LiMg2CoH4 [I-42m] by GGA-PBE → theoretical band gap 0.0 eV
magnesium carbonate [P6322] by r²SCAN0 → theoretical band gap 6.6 eV
NaCl [P63/mmc] by r²SCAN → theoretical band gap 5.5 eV; vs experimental value: NaCl (NaCl type, Fm-3m): band gap 8.5 eV
BaAl2TeSe3 [C2] by HSEsol → theoretical band gap 3.5 eV
Tl3TaS4 [R3c] by HSE → theoretical band gap 3.5 eV; vs experimental value: Tl3TaS4 (I-43m): band gap 2.7 eV (optical absorption edge)
lithium strontium germanate [Pmn21] by HSE → theoretical band gap 5.8 eV
ScZr2Br2Cl5 [C2] by HSE → theoretical band gap 0.7 eV
BaFe2Te4 [I4/m] by r²SCAN+rVV10 → theoretical band gap 0.6 eV
NaCa2SnH [P4/mmm] by HSE → theoretical band gap 0.0 eV
rubidium hexafluoroscandate [Fm-3m] by GGA-PBE → theoretical band gap 6.1 eV
LuZn3N3 [P63/mmc] by DD-r²SCANH with spin-orbit coupling → theoretical band gap 1.7 eV
KBeAlF6 [C2] by r²SCAN+rVV10 → theoretical band gap 8.1 eV
Ba2S2O7 [Pm] by r²SCANh → theoretical band gap 5.0 eV
CaBeSiS4 [I-4] by GGA-PBE → theoretical band gap 3.4 eV
K2AgLuCl6 [Fm-3m] by HSE → theoretical band gap 5.0 eV
Cs4ZnSbCl3 [P3m1] by r²SCAN+rVV10 → theoretical band gap 0.8 eV
Co4Be3P [Im-3m] by r²SCAN → theoretical band gap 0.0 eV
gallium orthoarsenate [C2221] by HSE → theoretical band gap 5.4 eV
AgYTe2 [P-421m] by HSE → theoretical band gap 1.4 eV
AgInGeSe4 [I-4] by HSE06+D3 → theoretical band gap 1.9 eV; vs experimental value: AgInGeSe4 (tetragonal): band gap 1.58 eV
MgZn2BeTe4 [I-42m] by HSE → theoretical band gap 2.8 eV
Mg3(O2)4 [R-3m] by r²SCAN → theoretical band gap 0.0 eV
CsTaTe3 [P63/mmc] by HSE → theoretical band gap 0.0 eV
hexagonal Al4SiC4 by HSE → theoretical band gap 1.1 eV; vs experimental value: band gap 2.4 eV (hexagonal, single crystal, UV-Vis-NIR transmittance)
KCu3Te2 [P63/mmc] by HSE → theoretical band gap 1.9 eV
P2Se2S [Cmc21], start: r²SCAN by GW (G0W0 from r²SCAN) → theoretical band gap 2.0 eV
ZnSnSb2 [I-42d] by r²SCAN+rVV10 → theoretical band gap 0.2 eV; vs experimental value: band gap 0.4 eV (chalcopyrite)
RbCd2Zn2Sb3 [P63/mmc] by HSE → theoretical band gap 0.5 eV
In2IBr [Amm2] by HSEsol → theoretical band gap 1.3 eV
Li2MnTe2 [P-3m1] by r²SCAN+rVV10 → theoretical band gap 1.6 eV
Mn2TlAsTe [I4mm] by r²SCANh → theoretical band gap 1.4 eV
NiMnI [P-3m1] by r²SCAN+rVV10 → theoretical band gap 0.0 eV